Compound	Space group	Case	Functional	Remark	Result	experiment
BeMg3S4	I-42m	-	HSE06	-	computed energy band gap 4.52 eV	-
La$_2$Pd$_6$Sn	P-3m1, trigonal	(10-11) surface plane, film thickness 7.7 Å	r2SCAN	-	work function Φ 2.85 eV	-
Ga$_2$Al$_2$NP$_3$	Pm, monoclinic	Sn substituting for Al (site 1 of 4), sublattice concentration 1/8	HSE06	-	computed widest band gap in the vicinity of the Fermi level 1.252 eV; computed energy gap between occupied and unoccupied states 0.000 eV	-
Cs2ThH2S4	P-1	(110) surface, 9.8 Å film	r2SCAN	-	computed E$_g$^dir 3.002 eV	-
KBiSe2	R3m	-	HSE06	-	computed energy band gap 1.62 eV	KBiSe2 (R-3m): band gap = 1.09 eV (powder, diffuse reflectance)
NbRu$_3$Ge$_2$	P4/mmm, tetragonal	(101) surface plane, film thickness 5.7 Å	optB88-vdW	-	work function Φ 4.63 eV	-
Y4InGa3Al8	I4/mmm	-	r2SCAN	-	E$_f$ -0.46 eV atom⁻¹	-
huanzalaite (magnesium tungsten oxide)	-	La substituting for W, sublattice concentration 1/8	r2SCAN	doubtful: the cell isn't fully relaxed	substitution energy E$_{sub}$ 5.23 eV	-
Ca$_2$Mg$_3$Ir	P6$_3$/mmc, hexagonal	-	HSE06	-	computed energy band gap 0.00 eV	-
Sr$_3$Ni$_4$Sb$_4$	I-42m, tetragonal	-	HSE06	-	density of states within about 0.4 eV of the Fermi energy 0.392 states/eV per atom	-
RhPt	I41/amd	(110) surface, 5.4 Å film	r2SCAN	-	work function Φ 5.12 eV	-
Sc$_2$SbSe	Pmmn, orthorhombic	-	PBEsol	-	lowest zone-centre optic mode frequency (negative when imaginary) 76.79 1/cm	-
VMnFeAl	F-43m, cubic	-	r2SCAN	doubtful	net spin moment 0.25 μB/atom	saturation moment per atom = 0.21 μB (quaternary Heusler with Fe/Mn disorder, 3 K, isothermal magnetization)
pyrochlore Lu$_2$Zr$_2$O$_7$	-	-	OFR2	doubtful: it includes the strain energy of another functional's geometry	E$_f$ -3.52 eV atom⁻¹	-
Rh$_6$B$_2$Sn$_3$Bi$_2$	P-62m, hexagonal	Pd substituting for Rh, sublattice concentration 1/12	PBEsol	-	density of states within about 0.4 eV of the Fermi energy 0.442 states/eV per atom	-
Au$_3$Ag$_2$Sn$_3$	P6$_3$/mcm, hexagonal	(11-20) surface plane, film thickness 8.2 Å	HISS	doubtful: the cells may differ in a second way, such as a distortion that only some of them made, so their differences needn't come from the stated change	density of states within about 0.2 eV of the Fermi energy 0.265 states/eV per atom	-